C1 In2 Zr1 (P63/mmc) / HSE / B0 86 GPa
Zr3W2 (I4/mmm) / GGA-PBEsol / C33 173.9 GPa / C44 30.05 GPa / Poisson's ratio (Hill) 0.375 / aggregate compressional wave velocity VP 4.057 km/s / polycrystalline shear wave velocity 1.816 km/s / Debye temperature derived from elastic moduli 228.3 K
Cu1 Fe4 V4 Zn3 (I4mm) / SevenNet-0 (machine-learned potential) / lowest optical phonon frequency at Γ (imaginary shown as negative) 76.18 1/cm
SbGaN2 (R-3m) / r²SCAN / N(E) within ~0.2 eV of EF 0.120 states/eV per atom
C2H8IN (C2/m), at 3 GPa / mTASK / computed energy band gap 7.77 eV
Cs2SiH6 (Fm-3m), +2% uniaxial strain along [001] / HSE / computed energy band gap 3.35 eV
Bi2 Se3 Sn3 Te3 (C2/m), +3% biaxial strain in the (010) plane / EV93 / N(E) within ~0.4 eV of EF 0.307 states/eV per atom
Mn1 Rh2 Sc1 (P4/mmm) / SCAN / net magnetic moment μ 1.10 Bohr magnetons per atom
NaCdF3 (R3c) / HSE / computed Eg (direct) 5.524 eV / median of the optical transition energies 15.06 eV
C12H6N2O2S (P21/c), at 2 GPa / HSE06+D3 / volume per atom 9.8 A^3/atom [experiment: C12H6N2O2S (P21/c) at ambient pressure: volume = 10.99 Å³/atom (120 K, diffraction)]
Ge3Sn (Fm-3m) / WC (remark: doubtful) / average vF 10.91 10⁵ m/s
Ge3S4Te2 (P3m1), -0.5% biaxial strain in the (0001) plane / r2SCAN+D3(BJ) / volume per atom 22.0 A^3/atom
Co3 Ni3 Sn2 (Pm) / HSE / computed energy band gap 0.00 eV
ordered Al2SiSe0.5S0.5 (P1) / HLE16 / electron effective mass m* 0.29 m_e
Cu6 F8 Sr1 (R-3), +1.5% biaxial strain in the (0001) plane / GGA-PBEsol (remark: doubtful) / hole effective mass (harmonic mean over directions) 5.199 m_e
Ag1 F1 Pb1 Te1 (P4/nmm) / r²SCAN / volume per atom 22.7 A^3/atom